Crystal & Symmetry & System & experimental value & Functional & Volume [Å³/atom] \\
\hline
bismuth sodium titanate & R3 & - & - & HSE06 & 11.7 \\
MgTi2O4 & Cmcm & - & - & GFN1-xTB (tight binding) & 8.8 \\
Rb2Cd2F4BrCl & I4mm & at 1 GPa & - & PBEsol & 22.5 \\
AlInSi2S6 & Cm & +2.4% strain applied along the [100] axis & - & rVV10 & 21.8 \\
Ga3PO7 & R3m & - & volume 10.98 Å³/atom (293 K, diffraction) & PET-OMat-S (machine-learned potential) & 11.5 \\
CaHf2Ir2 & I4/mmm & - & - & HSE06 & 22.0 \\
Ga3AlAsP3 & Pmm2 & - & - & AM05 & 20.8 \\
Ba2Ta2O7 & Imma & - & - & SevenNet-l3i5 (machine-learned potential) & 15.3 \\
Mg2Cd3O5 & Imm2 & - & - & r2SCAN & 14.3 \\
Li2TlPO4 & I-42m & -1% uniaxial strain along [100] & - & LDA+SOC & 11.8 \\
KLi2Cu3P2 & R-3m & - & - & PET-OMAD-S (machine-learned potential) & 16.9 \\
Zn2SSe & P-4m2 & - & - & rSCAN & 21.1 \\